{"compound": "CsKWO₂F₄", "space_group": "Cm, #8", "method": "PET-MAD-S 1.6 (machine-learned potential)", "bulk modulus B_0 [GPa]": 18}
{"compound": "Al₂BAs₃", "space_group": "I4̄m2, #119", "system": "-0.75% biaxial strain in the (001) plane", "method": "SCAN+rVV10", "average volume per atom [Å³/atom]": 19}
{"compound": "LaTa₂Ir₂", "space_group": "I4/mmm, #139", "method": "r²SCAN", "computed VBM–CBM gap [eV]": 0.0}
{"compound": "AsSeBr", "space_group": "P3m1, #156", "method": "r²SCAN+D3(BJ)", "lowest optical-branch frequency at the BZ center (negative for an imaginary mode) [cm⁻¹]": 79.48, "isotropic average of the lattice thermal conductivity tensor at 300 K [W/mK]": 2.641, "phonon thermal conductivity κ_ph in the plane normal to c at 300 K [W/mK]": 3.528, "c-axis lattice thermal conductivity at 300 K [W/mK]": 0.869, "mean phonon thermal conductivity κ_ph at 300 K, excluding phonon-isotope scattering [W/mK]": 2.651}
{"compound": "LiCuS", "space_group": "Cmcm, #63", "method": "HSE", "frequency of the highest optical mode at Γ in the computed cell [cm⁻¹]": 360.3}
{"compound": "ZnTl₂SiP₄", "space_group": "I4̄2m, #121", "method": "mTASK", "electron band mass [m₀]": 0.15}
{"compound": "WC-type ZrTe", "method": "LDA", "average volume per atom [Å³/atom]": 23, "observed": "volume 23.68 Å³/atom (diffraction)"}
{"compound": "rock-salt SnSe", "space_group": "Fm-3m", "method": "r²SCAN", "v_L (polycrystal) [km/s]": 3.995, "transverse elastic wave velocity in the polycrystal [km/s]": 2.264, "Debye temperature from elastic constants [K]": 249.5, "observed": "SnSe (Pnma): transverse speed of sound 1250 m/s, or 1.25 km/s (ultrasonic pulse echo); SnSe (orthorhombic, Pnma): Debye temperature 210 K (80 K); SnSe (α, Pnma): longitudinal speed of sound 2717 m/s"}
{"compound": "Sr₂BiI", "space_group": "R3̄m, #166", "method": "GW (G₀W₀@r²SCAN)", "computed VBM–CBM gap [eV]": 1.9}
{"compound": "Be2CdZn3Se6", "space_group": "P3m1", "method": "r²SCAN", "ρ_calc [g/cm^3]": 5.080, "nearest-neighbor distance averaged over all atoms [Å]": 2.364, "a [Å]": 3.922, "unit-cell edge length c [Å]": 19.64, "⟨d_NN⟩ (Be site, 4-fold coordination) [Å]": 2.328}
{"compound": "CaTe", "space_group": "F-43m", "system": "at 1.5 GPa", "method": "GW (G₀W₀@HSE06)", "computed lowest direct bandgap [eV]": 4.930}
{"compound": "SnHgTeSe", "space_group": "Cm", "method": "PBEsol+U", "remark": "doubtful: the gap is so narrow that the bands may be inverted", "hole effective mass (harmonic mean over directions) [m₀]": 0.603}
{"compound": "Zn5SnSi", "space_group": "P4/mmm", "system": "on the lattice of Pd5SnSi", "method": "HISS", "computed VBM–CBM gap [eV]": 0.0}
{"compound": "HfZn3", "space_group": "Pm-3m", "method": "MACE-MPA-0 (machine-learned potential)", "shear modulus (VRH average) [GPa]": 62.48, "Young's modulus (Voigt–Reuss–Hill average) [GPa]": 161.3, "elastic stiffness c11 [GPa]": 181.2, "elastic stiffness c12 [GPa]": 102.1, "elastic stiffness c44 [GPa]": 84.94, "Poisson's ratio (Voigt–Reuss–Hill average)": 0.291}
{"compound": "BaMg₅P₄", "space_group": "P3̄m1, #164", "system": "+1.5% uniaxial strain along [1-100]", "method": "vdW-DF2", "average volume per atom [Å³/atom]": 23}
{"compound": "TaCu₂Al", "space_group": "P4/mmm, #123", "method": "r²SCAN", "average volume per atom [Å³/atom]": 14}
{"compound": "Cd₂ZnSe₂Te", "space_group": "I4̄m2, #119", "method": "Stillinger-Weber (force field)", "remark": "without LO-TO splitting", "highest optical phonon frequency at Γ [cm⁻¹]": 303}
{"compound": "In₃GaN₄", "space_group": "R3m, #160", "method": "PET-OMat-S (machine-learned potential)", "isotropic average of the lattice thermal conductivity tensor at 300 K [W/mK]": 46.56, "phonon thermal conductivity κ_ph in the plane normal to c at 300 K [W/mK]": 51.19, "mean phonon thermal conductivity κ_ph at 300 K, excluding phonon-isotope scattering [W/mK]": 47.39}
{"compound": "Fe₂C", "space_group": "I4/mcm, #140", "method": "r²SCAN", "ρ_calc [g/cm^3]": 7.686, "nearest-neighbor distance averaged over all atoms [Å]": 2.116, "a [Å]": 4.840, "unit-cell edge length c [Å]": 4.564, "⟨d_NN⟩ (C site, 10-fold coordination) [Å]": 2.149, "observed": "Fe2C (phase not stated): density 7.185 g/cm³ (X-ray)"}
{"compound": "HfZrCGe", "space_group": "P6̄m2, #187", "method": "MACE-MPA-0 (machine-learned potential)", "remark": "without LO-TO splitting", "highest optical phonon frequency at Γ [cm⁻¹]": 485}
{"compound": "CsAuZnTe2", "space_group": "Cmme", "method": "r²SCAN", "E_f [eV atom⁻¹]": -0.7}
{"compound": "3R-AgAlO₂", "system": "-1% biaxial strain in the (0001) plane", "method": "r²SCAN", "average volume per atom [Å³/atom]": 11, "observed": "unstrained AgAlO2 (P63/mmc): volume 11.09 Å³/atom (diffraction)"}
{"compound": "CuHf₂P₃", "space_group": "P4̄m2, #115", "method": "r²SCAN", "remark": "without LO-TO splitting", "highest optical phonon frequency at Γ [cm⁻¹]": 324}
{"compound": "W₃MoS₃Se₅", "space_group": "P3m1, #156", "system": "at 4.5 GPa", "method": "PBEsol+DMFT", "maximum long-time d-shell magnetic moment in the paramagnetic phase [Bohr magnetons]": 0.033, "largest equal-time local magnetic moment of any d shell [Bohr magnetons]": 1.743}